Computed values

CdZnO2 (space group P3m1)
functional: HSE06
calculated lowest direct bandgap: 1.240 eV

TaLi2PO6 (space group R-3)
functional: MACE-MPA-0+D3(BJ) (machine-learned potential)
Voigt–Reuss–Hill shear modulus: 121.4 GPa
Hill-averaged Young's modulus: 297.3 GPa
elastic tensor component C11: 333.4 GPa
elastic tensor component C12: 58.01 GPa
elastic tensor component C13: 132.8 GPa
elastic tensor component C33: 308.1 GPa

cubic MnRb2F6, under biaxial strain of +1.6% in the (111) plane
functional: AM05
magnetic moment: 0.33 μB/atom

MoSeTe, atomically thin sheet, +1.5% in-plane uniaxial strain perpendicular to the shortest lattice vector, other dimensions fixed
functional: PBE
remark: doubtful
hole effective mass m_h* harmonically averaged over directions: 0.797 m₀

Ga2Al3P4As (space group R3m)
functional: PBEsol
calculated bandgap energy: 1.40 eV

FeRuBi2O6 (space group R3), under biaxial strain of -1.2% in the (0001) plane
functional: PBE
remark: not the ground state
volume per atom: 12.8 A^3/atom

Al5Mo (space group P6322), -1% axial strain in the [0001] direction
functional: r²SCAN
length of lattice vector a: 4.879 Å
unit cell dimension c: 8.737 Å
D_calc: 4.257 g/cm3
mean nearest-neighbor separation: 2.721 Å
minimum first-shell coordination distance d_min of Mo: 2.718 Å
maximum distance from Mo to its first-shell neighbors: 2.817 Å
experimental value: unstrained Al5Mo (P6322): a = 4.912, c = 8.86 Å (diffraction); unstrained Al5Mo (phase not stated): density = 3.981 g/cm³ (X-ray)

Mg2Zn3O5 (space group Cm), +1.5% uniaxial strain along [100]
functional: LDA
remark: doubtful
hole effective mass m_h* harmonically averaged over directions: 0.745 m₀

NbTaO5 (space group Pmn21), under biaxial strain of +1.6% in the (001) plane
functional: PBE
volume per atom: 14.5 A^3/atom

AgLiP2S6 (space group C2), under biaxial strain of -1% in the (010) plane
functional: PBEsol
volume per atom: 20.0 A^3/atom

TiYGe (space group P4/nmm), under biaxial strain of -2.4% in the (001) plane
functional: PBEsol
volume per atom: 19.7 A^3/atom
experimental value: unstrained TiYGe (P4/nmm): volume = 20.85 Å³/atom (diffraction)

FeCo3 (space group P-3m1)
functional: EAM (force field)
compression modulus: 165 GPa

Lu2Bi2AsCl (space group P3m1), at 3 GPa
functional: LDA+SOC
electronic DOS in a window of about ±0.4 eV centered on the Fermi energy: 0.656 states/eV per atom

NbTaAl2O8 (space group Cm), -3% axial strain in the [010] direction
functional: PBEsol
maximum distance from Ta to its first-shell neighbors: 2.271 Å
⟨ε_⊥⟩: 0.849 %

Al3N2As (space group P3m1)
functional: PBEsol
volume per atom: 13.7 A^3/atom

LiSbF6 (space group R-3)
functional: PBE
wavenumber of the lowest-lying optical phonon at the Brillouin zone centre (negative if imaginary): 14.75 cm⁻¹

diamond cubic Si (space group Fd-3m)
functional: HSE06@PBE
calculated bandgap energy: 1.16 eV
experimental value: band gap = 1.12 eV (cubic, 298 K)

NaCl-type RbI, under 3 GPa pressure
functional: PBEsol
electron band mass: 0.29 m₀
experimental value: RbI (Fm-3m) at ambient pressure: electron mass = 0.72 m_e (polaron mass, cyclotron resonance)

BiPtLu (space group P42/mmc)
functional: PBEsol
formation energy from the elements: -0.72 eV per atom

TiSiC2 (space group Cm)
functional: PET-OMat-S (machine-learned potential)
wavenumber of the lowest-lying optical phonon at the Brillouin zone centre (negative if imaginary): 56.38 cm⁻¹

ordered W0.5Mo0.5O3 (space group P4/nmm)
functional: PBEsol
volume per atom: 13.9 A^3/atom

GeSiN2O (space group Cm)
functional: GW (G0W0@PBEsol)
calculated lowest direct bandgap: 6.048 eV

Sn3TiS3Se5 (space group P3m1)
functional: PBE+D3(BJ)
formation energy from the elements: -0.59 eV per atom

AlLa2As3 (space group P-6m2), under 1.5 GPa pressure
functional: PET-OMAD-S (machine-learned potential)
volume per atom: 24.9 A^3/atom